tetragonal ScRuC2 (P4/nmm, tetragonal) (same cell size and shape as ScFeC2) was studied in DFT-HSE06, where its calculated band gap equals 0.00 eV.
Within DFT (LDA), trigonal Hf2Ni3CuAl2 (P3m1, trigonal) (at 3 GPa) is found to have a calculated band gap of 0.00 eV.
Cu3Ti-type Cu3Sn ([010]–[100] shear strain: +3%) was studied in DFT-r2SCAN, where its calculated band gap equals 0.00 eV. Experiment gives unstrained Cu3Sn (phase not stated) a band gap of 0 eV (a metal, no gap).
tetragonal HfNi2Al5 (I4/mmm, tetragonal) (-1.5% (001) biaxial strain) was studied in DFT-HSE06, where its calculated band gap equals 0.00 eV.
Within RS-DDH, orthorhombic Rb2TlPO4 (Imm2, orthorhombic) is found to have a calculated band gap of 6.27 eV.
Cl (I4/mmm) was studied in GW (G0W0 from PBE), where its calculated band gap equals 0.00 eV.
hexagonal SiO2 (silica) (P6322, hexagonal) ([11-20] axis strained uniaxially by -2.4%) was studied in TASK, where its calculated band gap equals 8.64 eV. Experimentally, unstrained SiO2 (phase not stated) has a band gap of 9.1 eV (298 K).
Within DFT-HSE06, cubic CrAu3 (Pm-3m, cubic) (-1% (001) biaxial strain) is found to have a calculated band gap of 0.00 eV.
Sc4Po3Te (Pm-3m) was studied in DFT-HSE06, where its calculated band gap equals 0.00 eV.
Within rev-vdW-DF2, orthorhombic HgBrI (Cmc21, orthorhombic) is found to have a calculated band gap of 1.75 eV. Measurements on HgBrI (alloy, Cmc21) find a band gap of 2.7 eV (approximate absorption edge from UV-vis diffuse reflectance).
Within TPSSh, monoclinic ZrPtS4 (P2/m, monoclinic) ([001] axis strained uniaxially by -1%) is found to have a calculated band gap of 1.26 eV.
orthorhombic WMoSe4 (Amm2, orthorhombic) was studied in GFN1-xTB (tight binding) (remark: doubtful: it relaxed to a cell whose proportions differ from the given one's by over 8%), where its calculated band gap equals 1.14 eV. In experiments on Mo0.5W0.5Se2 (monolayer, P63/mmc), the optical gap is 1.57 eV (monolayer, 300 K, photoluminescence).